DFT results

| formula | space group | observed | theory | remark | K0 [GPa] |
|---|---|---|---|---|---|
| hexagonal HfPtSi | P63mc, No. 186 | - | DFT (PBEsol) | - | 177 |
| LiGaSSe | I212121 | - | SevenNet-0 (machine-learned potential) | - | 35 |
| tetragonal Sc2FePd | P4/mmm, No. 123 | - | MACE-MPA-0 (machine-learned potential) | - | 113 |
| chalcopyrite copper indium selenide | I-42d, No. 122 | bulk modulus = 48 GPa (chalcopyrite) | DFT (PBEsol) | - | 63 |
| tetragonal Ag2CuSnS4 | I-4, No. 82 | - | SevenNet-l3i5 (machine-learned potential) | - | 56 |
| Mo4Ag | I4/m | - | DFT (PBEsol) | - | 235 |
| monoclinic Ir3RhCu | Cm, No. 8 | - | DFT (PBEsol) | - | 321 |
| orthorhombic CrAl2Ga2 | Fmmm, No. 69 | - | HSE06 hybrid DFT | - | 101 |
| orthorhombic Ti2Nb2SeS | Imma, No. 74 | - | rVV10 | - | 68 |
| orthorhombic MgPb2S3 | Immm, No. 71 | - | DFT (PBEsol) | - | 63 |
| tetragonal Nb2ReZn | P4/mmm, No. 123 | - | PET-OMat-S (machine-learned potential) | - | 179 |
| tetragonal Ba5SrZn2 | I4/mmm, No. 139 | - | HSE06 hybrid DFT | - | 13 |
| tetragonal MgCdSn2P4 | I-4, No. 82 | - | PET-OMAD-S (machine-learned potential) | - | 59 |
| BaAl2Te2Se2 | Pnc2 | - | DFT (PBEsol) | - | 27 |
| monoclinic TaNb3Au | Cm, No. 8 | - | DFT (PBEsol) | - | 193 |
| Cr6PdPtN2 | Fm-3m | - | DFT-LDA | - | 320 |
| tetragonal Ni2AgGe | P4/mmm, No. 123 | - | DFT (PBEsol) | - | 173 |
| Rb2PbI4 | C2/m | - | MACE-MPA-0 (machine-learned potential) | - | 12 |
| tetragonal GdPt5Al2 | I4/mmm, No. 139 | - | HSE06 hybrid DFT | - | 185 |
| rhombohedral Zr4N3 | R-3m, No. 166 | - | PET-MAD-S 1.6 (machine-learned potential) | doubtful: the cell is unstable against strain in DFT | 164 |
| hexagonal Ti4AlSiC2 | P-6m2, No. 187 | - | DFT (PBEsol) | - | 159 |
| orthorhombic Hf2MoSi6 | C222, No. 21 | - | SevenNet-0 (machine-learned potential) | - | 164 |
| AlGaSnI6 | R3 | - | PBEsol+D3(BJ) | - | 22 |
| huanzalaite (magnesium wolframate) | - | bulk modulus = 144 GPa (single crystal, high-pressure single-crystal diffraction of Macavei and Schulz) | PET-OMAD-S (machine-learned potential) | - | 140 |
| orthorhombic TaW4Ru | Cmm2, No. 35 | - | MACE-MPA-0 (machine-learned potential) | - | 325 |
| K4InBr5 | I4/m | - | DFT (PBEsol) | - | 17 |
| rhombohedral Cd7Se5Te2 | R3m, No. 160 | - | DFT (PBEsol) | - | 48 |
| cubic lithium magnesium nitride | F-43m, No. 216 | - | PET-OMAD-S (machine-learned potential) | - | 103 |
| cubic MgHfAuZn | F-43m, No. 216 | - | PBEsol+SOC | - | 118 |
| half-Heusler ScAuPb | - | - | DFT (PBEsol) | - | 89 |
| rhombohedral HgZn3S2Te2 | R3m, No. 160 | - | Stillinger-Weber (force field) | - | 87 |
| monoclinic Sc6Si2TeSe3 | C2, No. 5 | - | DFT (PBEsol) | doubtful: it relaxed to a cell whose proportions differ from the given one's by over 8% | 82 |